optPBE-vdW predicts that In6NP4As [P3m1] (at 2 GPa) has a V/N of 24.7 Å³ per atom.

rVV10 gives GaSb₃Se₄Te₂ [No. 160] a V/N of 28.6 Å³ per atom.

DFT-HSE06 predicts that ordered Zn₀.₇₅Cd₀.₂₅S₀.₂₅Se₀.₅Te₀.₂₅ [No. 8] has a V/N of 25.1 Å³ per atom.

MACE-MPA-0 (machine-learned potential) gives Ca₂HfSe₄ [No. 139] a V/N of 28.1 Å³ per atom.

DFT-r2SCAN predicts that Mn₂AlPd₉ [No. 164] has a V/N of 14.7 Å³ per atom.

EAM (force field) gives Ag2Al [Cmmm] (remark: doubtful: it relaxed to a cell whose proportions differ from the given one's by over 8%) a V/N of 16.8 Å³ per atom.

r2SCAN+D4 gives InGaCdO₄ [No. 74] a V/N of 12.5 Å³ per atom.

r2SCAN+D3(BJ)-ATM gives Cu2ZnCdV2O8 [C2/m] a V/N of 11.6 Å³ per atom.

MACE-MPA-0 (machine-learned potential) predicts that ordered ZnS₀.₅Se₀.₅ [No. 156] (uniaxial [0001] strain of +2.25%) has a V/N of 22.3 Å³ per atom.

r2SCAN+D3(BJ) gives Au₂HgSiSe₄ [No. 121] a V/N of 25.3 Å³ per atom.

Stillinger-Weber (force field) gives ordered Cd₀.₅Hg₀.₅Te [No. 25] a V/N of 33.8 Å³ per atom.

DFT-HSE06 predicts that TiMo₂Si₂C₅ [No. 160] (+2% (0001) biaxial strain) has a V/N of 12.0 Å³ per atom.

PET-OMAD-S (machine-learned potential) gives RbCaSbI₆ [No. 149] (+1.5% (0001) biaxial strain) a V/N of 46.8 Å³ per atom.

Stillinger-Weber (force field) predicts that wurtzite cadmium sulfide (uniaxial [0001] strain of +1%) has a V/N of 25.0 Å³ per atom. In the lab, unstrained CdS (P63mc) shows a volume of 25.12 Å³/atom (diffraction).

EAM (force field) predicts that WPt₅ [No. 189] (P = 4.5 GPa) has a V/N of 15.4 Å³ per atom.

DFT-PBEsol gives GeSn4SeTe4 [I4mm] a V/N of 29.2 Å³ per atom.

BEEF-vdW predicts that WMo₂Cr [No. 216] (-2.25% (001) biaxial strain) has a V/N of 14.5 Å³ per atom.

DFT-PBEsol predicts that Ba₂CuAuO₄ [No. 123] (-3% (100) biaxial strain) has a V/N of 15.8 Å³ per atom.

SevenNet-0 (machine-learned potential) predicts that TaRe₃ [No. 129] has a V/N of 15.8 Å³ per atom.

DFT-HSE06 gives LiCu₂Si [No. 225] a V/N of 11.9 Å³ per atom. As measured, LiCu2Si (Fm-3m) has a volume of 12.04 Å³/atom (diffraction).

DFT-r2SCAN gives orthorhombic MgSiN2 [Pna21] (-0.8% biaxial strain in the (001) plane) a V/N of 10.5 Å³ per atom.

DFT-r2SCAN gives In₄NPAs₂ [No. 38] a V/N of 24.2 Å³ per atom.

DFT-r2SCAN gives NaTe [No. 2] a V/N of 35.4 Å³ per atom.

DFT-PBEsol predicts that Au₂CuZn₄ [No. 166] has a V/N of 15.5 Å³ per atom.